Simulation summary

formula; symmetry; system; theory; result; expt.
Mg3Ga; Pmmn; neutral missing gallium atom (VGa), 32-atom supercell; OFR2; density of states within about 0.4 eV of the Fermi energy 0.378 states/eV per atom; -
Ga3N2P; C2; (100) face, thickness t = 5.1 Å; HSE06 hybrid DFT; calculated VBM–CBM gap 2.1 eV; -
MoMn2Ga; P4/mmm; -; SevenNet-0 (machine-learned potential); V/N 14 Å3/atom; -
ZrV2Ga4; I4/mmm; -; DFT (PBEsol); "C33 263.3 GPa; C44 94.53 GPa; Voigt-Reuss-Hill Poisson ratio ν_VRH 0.227; polycrystalline longitudinal sound velocity 6.094 km/s; polycrystalline transverse sound velocity 3.623 km/s; elastic Debye temperature θ_D 484.4 K"; -
Zn5SSe4; I-4; -; DSH; calculated VBM–CBM gap 3.1 eV; ZnS0.2Se0.8 (P63mc): band gap = 2.84 eV (nanostructure, UV-vis absorption edge)
Zn4Si3GeO12; R3; -; HSE06 hybrid DFT; V/N 9 Å3/atom; -
NbRh; P4/mmm; -; DFT (PBEsol); density of states within about 0.4 eV of the Fermi energy 0.834 states/eV per atom; -
Y8CoIn3; P63mc; neutral yttrium on the indium site (YIn), 24-atom supercell; PBE0; "calculated largest spacing between adjacent energy levels near the Fermi level 0.403 eV; calculated HOMO-LUMO energy gap ΔE_HL 0.403 eV"; -
Sr2AlGeP; P21/m; (010) face, thickness t = 12.7 Å; HISS; calculated VBM–CBM gap 0.9 eV; -
B2 TiCo; -; -; DFT (PBEsol); "density of states within about 0.4 eV of the Fermi energy 1.170 states/eV per atom; DOS spin polarization near E_F 9.00 %; largest atomic spin magnetic moment 0.688 μB"; -
TiTaPt2Al4; Pmm2; neutral Ti vacancy, 32-atom cell; r2SCAN meta-GGA; "average outward displacement of the defect's nearest neighbors -0.066 Å; maximum atomic displacement in the host lattice 0.271 Å"; -
Fe2Al3Si; Fd-3m; thallium on the aluminum site (TlAl), sublattice concentration 1/12; r2SCAN meta-GGA; energy of substitution 2.4 eV; -